With r2SCAN+rVV10, we obtain for a (1 1 2) slab of tetragonal ZrCuSiAs (P4/nmm, tetragonal) a surface formation energy of 1.64 J/m2.
Calculations on Th6Mn23-type Lu<sub>6</sub>Fe<sub>23</sub> with r2SCAN+rVV10 yield a magnetic moment of 1.87 μ_B/atom.
Calculations on tetragonal Lu<sub>3</sub>Ru<sub>2</sub>Cd (P4/mmm, tetragonal) with r2SCAN+rVV10 yield a cell volume per atom of 19.9 Å^3/atom.
Calculations on LaPdIn5 (P4/mmm) with DFT (r2SCAN) yield a compression modulus of 66 GPa.
With r2SCAN+U, we obtain for a (1 0 1) slab of orthorhombic SrCuO<sub>2</sub> a surface formation energy of 0.85 J/m2.
Calculations on monoclinic Cu<sub>2</sub>Al<sub>2</sub>TeS<sub>3</sub> (C2, monoclinic) with hybrid DFT (HSE06) yield a cell volume per atom of 20.7 Å^3/atom.
Calculations on a (0 1 0) slab of monoclinic Na<sub>4</sub>HgO<sub>3</sub> (C2/c, monoclinic) with DFT (r2SCAN) yield a surface formation energy of 0.37 J/m2.
Calculations on a neutral O vacancy in ThTi2O6 (C2/m) (O-rich) with DFT (r2SCAN) yield a formation enthalpy of 5.55 eV.
With the study of a defect (r2SCAN, against HSE06's band edges), we obtain for a Tl-for-Mg substitution (Tl<sub>Mg</sub>) in pyrite-type magnesium difluoride a formation energy of the defect with the Fermi level at mid-gap, under growth conditions that favour it of 1.68 eV.
With DFT (r2SCAN), we obtain for a (11-23) slab of hexagonal Mg<sub>9</sub>Si<sub>5</sub> (P6<sub>3</sub>/m, hexagonal) (remark: on (11−23), C next to Mg, H to Mg and Si) a dissociation barrier of adsorbed CH<sub>4</sub> (r2SCAN) of 1.12 eV, a CH<sub>4</sub> dissociation barrier starting from the gas-phase molecule at the r2SCAN level of 1.047 eV and a transition-state (TS) energy for CH<sub>4</sub> splitting at the r2SCAN level of 1.05 eV.
Calculations on rhombohedral CdAl<sub>4</sub>As<sub>4</sub>S (R3m, rhombohedral) with the study of doping limits (r2SCAN, against HSE06's band edges) yield an n-type doping limit below the CBM of 0.56 eV and a p-type doping limit relative to the valence band maximum of 0.46 eV.
Calculations on a (1 3 1) slab of orthorhombic WMoB (Fmmm, orthorhombic) with DFT (r2SCAN) yield a surface formation energy of 3.26 J/m2.
With the study of doping limits (r2SCAN, against HSE06's band edges), we obtain for monoclinic LaBi<sub>3</sub>S<sub>6</sub> (P2<sub>1</sub>/m, monoclinic) a p-type doping limit relative to the valence band maximum of 0.59 eV, an n-type doping limit below the CBM of 0.44 eV and a max(n-type doping limit below CBM, p-type doping limit above VBM) of 0.59 eV.
With DFT (r2SCAN), we obtain for the (111) surface of fcc Ca (Fm-3m) a work function of 3.05 eV. Experiment gives Ca (Fm-3m) a work function of 2.87 eV.
Calculations on monoclinic In<sub>5</sub>P<sub>3</sub>S<sub>3</sub> (Cm, monoclinic) with r2SCAN+rVV10 yield a rigidity modulus of 22 GPa and a Young modulus of 57 GPa.
With DFT (r2SCAN), we obtain for a (1 1 1) slab of tetragonal TiCuAl<sub>2</sub> (P4/mmm, tetragonal) a work function of 4.29 eV.
With DFT (r2SCAN), we obtain for orthorhombic Zn6AgLi (Pmm2) a calculated band gap of 0.00 eV.
Calculations on tetragonal SrCuF<sub>4</sub> (I4/mcm, tetragonal) with r2SCAN+U yield a rigidity modulus of 27 GPa and a Young modulus of 73 GPa.
With r2SCAN+rVV10, we obtain for monoclinic GaAlTe<sub>3</sub> (Cc, monoclinic) a rigidity modulus of 19 GPa and a Young modulus of 48 GPa.
With r2SCAN+U, we obtain for double perovskite Ca2CoWO6 a cell volume per atom of 11.7 Å^3/atom. Experiment gives it a volume of 11.67 Å³/atom (diffraction).
Calculations on hexagonal Ti<sub>3</sub>PbC<sub>2</sub> (P6<sub>3</sub>/mmc, hexagonal) with DFT (r2SCAN) yield a cell volume per atom of 13.7 Å^3/atom.
With hybrid DFT (HSE06), we obtain for monoclinic AgCd<sub>15</sub>O<sub>8</sub>Te<sub>8</sub> (C2, monoclinic) a calculated band gap of 0.46 eV.
Calculations on MgZnO2 (Pmc21) with hybrid DFT (HSE06) yield an E<sub>form</sub> of -2.13 eV atom⁻¹.
Calculations on hexagonal AcPt<sub>2</sub>Al (P6<sub>3</sub>/mmc, hexagonal) with the RPA on formation and cohesion (on r2SCAN's orbitals) yield a formation energy from exact exchange plus RPA correlation (EXX+RPA) of -1.06 eV atom⁻¹ and a RPA atomization energy per atom of 5.63 eV atom⁻¹.
Calculations on the (111) surface of KScSe4 (P4/nbm) with r2SCAN+rVV10 yield a surface formation energy of 0.50 J/m2.
Calculations on orthorhombic BaPd<sub>2</sub>Zn<sub>2</sub> (Fddd, orthorhombic) with DFT (r2SCAN) yield a magnetic moment of 0.00 μ_B/atom.
Calculations on orthorhombic MgGa<sub>2</sub>SiN<sub>4</sub> (Pmn2<sub>1</sub>, orthorhombic) with hybrid DFT (HSE06) yield a calculated smallest direct band-gap energy E<sub>g</sub>,dir of 4.56 eV and a calculated band gap including spin-orbit coupling of 4.48 eV.
With r2SCAN, against HSE06's band edges, we obtain for P in an interstitial position (P<sub>i</sub>) in post-perovskite magnesium metagermanate a donor level below the CBM of 1.24 eV and a trap depth of the deepest defect level, relative to the nearest band edge of 2.17 eV.
With r2SCAN+rVV10, we obtain for CsNa2AuS2 (Pnnm) a magnetic moment of 0.00 μ_B/atom.
With DFT (r2SCAN), we obtain for a (1 1 0) slab of cubic LiRh<sub>2</sub>Ge (Fm-3m, cubic) a surface formation energy of 1.77 J/m2.
With DFT (r2SCAN), we obtain for the (001) surface of PbHo2Te4 (P2/m) a surface formation energy of 0.18 J/m2.
With r2SCAN+rVV10, we obtain for monoclinic Sr<sub>2</sub>BeO<sub>3</sub> (C2/c, monoclinic) a magnetic moment of 0.00 μ_B/atom.